Q: What does r2SCAN give for Ca2SnS4 (P-1)?
A: The ε_∞ (r2SCAN) is 8.32.

Task: estimate the HSE06 result for LuBi2Pa3O12 (C2/m).
Answer: mass density 10.27 g/cm³ and ΔE vs. competing phases 6 meV per atom

Q: What does r2SCAN+rVV10 give for NiHf2GeTe5 (Pm)?
A: The mass density is 7.41 g/cm³, the ΔE vs. competing phases is 61 meV per atom, the atomisation energy per atom is 4.54 eV/atom and the density of states at the Fermi level is 0.13 per eV per atom.

Q: What does r2SCAN give for Sc3Co8Ni12P6 (Fm-3m)?
A: The largest atomic magnetic moment is 0.69 μ_B, the saturation magnetization is 0.18 T, the abs(P(E_F)) is 58 % and the energy of the lowest non-ferromagnetic order relative to the ferromagnetic state is 12 meV per magnetic atom.

Task: estimate the r2SCAN result for Ge2MoN4 (P21/m).
Answer: E_f -0.07 eV/atom

Q: What does r2SCAN+rVV10 give for Cs2SbH (I4mm)?
A: The B_0 is 10 GPa.

Task: estimate the r2SCAN+rVV10 result for K3P (P63/mmc).
Answer: mass density 1.80 g/cm³, ΔE vs. competing phases -53 meV per atom and atomisation energy per atom 1.95 eV/atom

Q: What does r2SCAN+rVV10 give for La2MgPtSe5 (I4/mcm)?
A: The mean atomic volume is 26.0 A^3/atom.

Task: estimate the r2SCAN result for VRhGa2 (Fm-3m).
Answer: computed band-gap energy 0.00 eV

In the lab, CoSe2 (Pa-3) shows a volume of 16.76 Å³/atom (diffraction) and a formation enthalpy of -105.5 kJ/mol, or -0.3645 eV/atom (298.15 K, selected mean of calorimetric and electrochemical cell values).
Task: estimate the RPBE result for trogtalite (CoSe2) (compare: elements).
Answer: RPBE equilibrium volume 17.24 A^3/atom, RPBE formation energy -0.151 eV/atom and highest RPBE on-site magnetic moment 0.92 μ_B

Q: What does r2SCAN+rVV10 give for Sc2Si2N4Se (P21/c)?
A: The mass density is 3.98 g/cm³, the ΔE vs. competing phases is 164 meV per atom and the atomisation energy per atom is 6.01 eV/atom.

Q: What does r2SCAN+rVV10 give for FeP3N6 (P-1)?
A: The mean atomic volume is 10.9 A^3/atom.

Task: estimate the r2SCAN result for Mn3Pt (P63/mmc).
Answer: mass density 10.27 g/cm³, ΔE vs. competing phases 24 meV per atom, atomisation energy per atom 4.30 eV/atom and density of states at the Fermi level 0.48 per eV per atom

Q: What does r2SCAN give for Na4Ba8IBr3O24 (Pm-3m)?
A: The magnetic moment per atom is 0.00 Bohr magnetons per atom.

Task: estimate the r2SCAN+U+rVV10 result for Cu3FeGaRh3O9 (P3m1).
Answer: mean atomic volume 11.3 A^3/atom

Q: What does r2SCAN+rVV10 give for Si2Sb2Te (P-3)?
A: The magnetic moment per atom is 0.00 Bohr magnetons per atom.

Task: estimate the r2SCAN result for LaFeSiH (P4/nmm).
Answer: mean atomic volume 16.6 A^3/atom

Q: What does r2SCAN give for LaRh2 (P6/mmm) (remark: the magnetic order is undecided)?
A: The largest atomic magnetic moment is 0.41 μ_B, the saturation magnetization is 0.00 T, the abs(P(E_F)) is 0.00 % and the energy of the lowest non-ferromagnetic order relative to the ferromagnetic state is -0.7 meV per magnetic atom.

Task: estimate the r2SCAN result for DyMn4Si2 (P42/mnm).
Answer: mean atomic volume 15.9 A^3/atom

Task: estimate the r2SCAN result for KNaNpO3 (C2/m).
Answer: E_f -2.65 eV/atom

Task: estimate the r2SCAN+U result for the (01-12) surface of FeSiP3O11 (R-3c) (remark: may be polar).
Answer: E_surf 1.02 J/m^2

Q: What does r2SCAN+U give for Mg2VO3 (Cm)?
A: The E_f is -2.74 eV/atom.

Task: estimate the r2SCAN+U+rVV10 result for NiZrSnO6 (P321).
Answer: E_f -2.08 eV/atom

Task: estimate the r2SCAN result for ScAl3O6 (Pna21).
Answer: mass density 3.76 g/cm³, ΔE vs. competing phases 34 meV per atom and atomisation energy per atom 6.60 eV/atom